| Formula | Symmetry | System | experiment | Method | Result |
|---|---|---|---|---|---|
| Al1 O3 P1 Sr3 | P63/mmc, #194 | - | - | r2SCAN | calculated min. direct gap 1.319 eV |
| r-BN | R3m, #160 | uniaxial [11-20] strain of -1% | BN (hexagonal (h-BN), P63/mmc): smallest direct gap 6.4 eV (film, 300 K, photocurrent spectroscopy) | HSE06 | calculated min. direct gap 6.120 eV |
| ferroelectric LiNbO3 | R3c | +1% biaxial strain in the (11-20) plane | - | PET-OMat-S (machine-learned potential) | strain energy E_s 1.346 meV per atom; avg. in-plane stress (+ = tension) 1.971 GPa |
| Ca2BN2I | R-3m | - | - | MS-B86bl | average volume per atom 21.1 Å³/atom |